DFT results

crystal	symmetry	theory	remark	formation energy [eV/atom]	expt.
TaMo2	I4/mmm, No. 139	r2SCAN	-	-0.18	-
HfRuN	P3m1	PW91	-	-0.51	-
defect chalcopyrite HgAl2Se4	I-4	PET-OMAD-S+D3(BJ) (machine-learned potential)	-	-0.61	-
MoRuCo2	P4/mmm, No. 123	SevenNet-l3i5 (machine-learned potential)	-	0.04	-
TaPt2Al	P4/mmm, No. 123	AM05	-	-0.80	-
CuAu-ordered In0.5Ga0.5Sb	-	PET-OMAD-S (machine-learned potential)	-	-0.09	-
ordered Ga0.5Al0.5Sb	R-3m, No. 166	PET-OMAD-S (machine-learned potential)	-	0.03	-
famatinite Cu3SbS4	I-42m	optB88-vdW	doubtful: it includes the strain energy of another functional's geometry	-0.34	formation enthalpy -248 kJ/mol, or -0.321 eV/atom (powder, 298 K, EMF)
Ag3Sn	Pm-3m, No. 221	r2SCAN	doubtful: it includes the strain energy of another functional's geometry	0.05	Ag3Sn (ε, Pmmn): formation enthalpy -16.7 kJ/mol (298 K, nominal composition Ag0.744Sn0.256, tin solution calorimetry)
GaBP2	P3m1, No. 156	r2SCAN	-	-0.19	-
ordered Sn0.25Si0.75O2	Immm, No. 71	PBE	-	-2.21	-
IrAgCu2	P3m1, No. 156	PBE	-	0.17	-